DFT results

| Crystal | Symmetry | Case | Functional | Atomic volume [Å³/atom] | measured |
|---|---|---|---|---|---|
| yttrium indium gallium oxide (YInGa₂O₆) | R3 | - | DFT-PBEsol | 11.2 | - |
| potassium bismuth oxide (KBiO₂) | R3̄m | pressure: 15 GPa | DFT-PBE | 15.4 | KBiO2 (C2/c) at ambient pressure: volume = 18.92 Å³/atom (diffraction) |
| zirconium chloride (ZrCl₄) | P2/c | pressure: 1.5 GPa | r²SCAN+D3(BJ) | 25.1 | ZrCl4 (P2/c) at ambient pressure: volume = 27.82 Å³/atom (diffraction) |
| SnZrO3 | Pm-3m | - | DFT (LDA) | 13.8 | - |